Simulation summary

compound & space group & system & theory & remark & result & experimental value \\
\hline
CMoTi & P31m & - & WC & - & energy of formation -0.6 eV per atom & - \\
Pb$_2$S$_3$SeSn$_2$ & Pm & - & DFT-PBEsol & - & shear modulus (Hill average) 29.42 GPa; Young's modulus (Hill average) 74.83 GPa; Poisson's ratio (Hill average) 0.272; longitudinal speed of sound in a polycrystal 3.721 km/s; transverse speed of sound in a polycrystal 2.083 km/s; elastic Debye temperature 235.1 K & - \\
SeOF2 & Pca21 & at 8 GPa & r2SCAN+D3(BJ) & - & volume 12 Å³ per atom & SeOF2 (Pca21) at ambient pressure: volume 16.44 Å³/atom (diffraction) \\
rutile-type iridium oxide & - & under uniaxial strain of -3% in the [001] direction & DFT-HSE06 & - & calculated band gap 0.0 eV & unstrained IrO2 (rutile, P42/mnm): band gap 0 eV (metallic, no gap) \\
L12 GeNi$_3$ & Pm-3m & (111) biaxial strain, ε = -4.5% & rVV10 & doubtful: the average over energy may be far from the value at the Fermi level itself, and can even change the other way & density of states within about 0.2 eV of the Fermi level 0.568 states/eV per atom & - \\
CoPt$_2$Sn & P4/mmm & with the lattice vectors of RhPt$_2$Sn & DFT-r2SCAN & - & net moment 0.5 μB per atom & - \\
WRu2Ni & P4/mmm & - & DFT-HSE06 & without LO-TO splitting & top optical phonon 256 cm⁻¹ & - \\
B$_4$Ca$_2$Co$_4$NO & Cmmm & under uniaxial strain of -2.4% in the [100] direction & DFT-PBEsol & - & lowest optical phonon at the zone centre (negative if imaginary) 176.0 cm⁻¹ & - \\
Ge$_3$Pt$_4$Si & Pmm2 & - & DFT-PBEsol & - & density of states within about 0.2 eV of the Fermi level 0.828 states/eV per atom & - \\
CuPSnTe & R3m & - & DFT-r2SCAN & - & calculated band gap 0.0 eV & - \\
Ag$_2$Se$_4$SiZn & Pc & - & DFT-PBEsol & - & energy of formation -0.4 eV per atom & - \\
RuO2 & P42/mnm & - & DFT-PBEsol & - & volume 10 Å³ per atom & volume 10.45 Å³/atom (diffraction) \\